At the PBEsol level, Nb4AlTe8 [F-43m, no. 216] shows a volume per atom of 26.1 Å3/atom.
According to PBEsol, Mg3Sn2O5 [I4/mmm, no. 139] has a volume per atom of 13.9 Å3/atom.
According to WC, InAl2P3 [P3m1, no. 156] has a volume per atom of 22.2 Å3/atom.
According to PBE, LiIn [Pm-3m] has a volume per atom of 19.6 Å3/atom. In experiments on LiIn (Fd-3m), the volume is 19.53 Å³/atom (diffraction).
At the EAM (force field) level, Au5Ag2 [R-3m, no. 166] (-0.75% biaxial strain in the (0001) plane) shows a volume per atom of 16.8 Å3/atom.
At the rigid-ion Morse (force field) level, Mg3ZnSi2O8 [R-3m, no. 166] (+2.4% biaxial strain in the (0001) plane) shows a volume per atom of 9.9 Å3/atom.
At the PBEsol level, HfTi8 [Amm2, no. 38] (+1% biaxial strain in the (001) plane) shows a volume per atom of 17.2 Å3/atom.
At the PET-OMAD-S (machine-learned potential) level, ScInGa4Al2N8 [I-4m2] shows a volume per atom of 12.0 Å3/atom.
At the GFN1-xTB (tight binding) level, NbMoS3Se [P3m1] shows a volume per atom of 17.3 Å3/atom.
At the PBEsol level, HgZnSSe [R3m] shows a volume per atom of 23.9 Å3/atom.
At the PET-MAD-S 1.6 (machine-learned potential) level, Sc2CN [P4/mmm, no. 123] shows a volume per atom of 12.0 Å3/atom.
According to PET-OMAD-S (machine-learned potential), SnSi2 [P6/mmm, no. 191] has a volume per atom of 19.5 Å3/atom.
At the MACE-MPA-0 (machine-learned potential) level, SbBN2 [R3m, no. 160] shows a volume per atom of 10.8 Å3/atom.
At the revTPSS level, Pt [Fm-3m, no. 225] shows a volume per atom of 15.0 Å3/atom. In experiments on Pt (Fm-3m), the volume is 15.08 Å³/atom (diffraction).
According to r2SCAN, Au2Pd2SnSb [Pmm2, no. 25] has a volume per atom of 21.5 Å3/atom.
At the SevenNet-l3i5+D3(BJ) (machine-learned potential) level, HfSnS4 [P2/m, no. 10] (+1.5% biaxial strain in the (100) plane) shows a volume per atom of 22.5 Å3/atom.
According to PBE, ErCr6Ge6 [P6/mmm, no. 191] has a volume per atom of 14.4 Å3/atom.
At the PBE level, BaPbZr2O6 [Pmm2] (-1.5% biaxial strain in the (100) plane) shows a volume per atom of 14.8 Å3/atom.
According to LDA, IrNiSi4 [C2/m, no. 12] has a volume per atom of 13.9 Å3/atom.
According to PBEsol, InHF2 [P4/mmm, no. 123] has a volume per atom of 16.2 Å3/atom.
At the PBEsol level, NiFe [R-3m] (-0.5% uniaxial strain along [0001]) shows a volume per atom of 10.7 Å3/atom. Experimentally, unstrained NiFe (P4/mmm) has a volume of 11.49 Å³/atom (diffraction).
At the PET-MAD-S 1.6 (machine-learned potential) level, ordered Sn0.125Ge0.875 [Cm, no. 8] (at 1 GPa) shows a volume per atom of 24.1 Å3/atom.
At the LDA level, MgLi2 [Fd-3m, no. 227] shows a volume per atom of 18.4 Å3/atom.
According to PBEsol, K2YCuI6 [Fm-3m, no. 225] has a volume per atom of 38.4 Å3/atom.
According to PET-OMAD-S+D3(BJ) (machine-learned potential), TeSe5 [P1, no. 1] has a volume per atom of 23.6 Å3/atom.
According to PBEsol, BaSrHfZrO6 [P42/m] has a volume per atom of 14.1 Å3/atom.
According to PBE, TaNbCN [Pmm2, no. 25] (+2% uniaxial strain along [010]) has a volume per atom of 11.4 Å3/atom.
According to PET-MAD-S 1.6 (machine-learned potential), nitratine (NaNO3) [R-3c, no. 167] (+0.5% uniaxial strain along [11-20]) has a volume per atom of 12.2 Å3/atom. In experiments on unstrained NaNO3 (R-3c), the volume is 12.48 Å³/atom (293 K, diffraction).
According to MACE-MPA-0+D3(BJ) (machine-learned potential), CsCdP3O6 [R3, no. 146] has a volume per atom of 17.6 Å3/atom.
At the PET-OMat-S (machine-learned potential) level, Sr3Ta2S7 [C2/m, no. 12] (at 1 GPa) shows a volume per atom of 23.5 Å3/atom.
At the PET-OMat-S+D3(BJ) (machine-learned potential) level, ordered AlP0.25As0.75 [Amm2, no. 38] (+2.25% biaxial strain in the (001) plane) shows a volume per atom of 22.6 Å3/atom.
At the PET-OMat-S (machine-learned potential) level, brookite TiO2 [Pbca] (-1.5% biaxial strain in the (001) plane) shows a volume per atom of 10.9 Å3/atom. When unstrained TiO2 (Pbca) is measured, the volume is 10.72 Å³/atom (diffraction).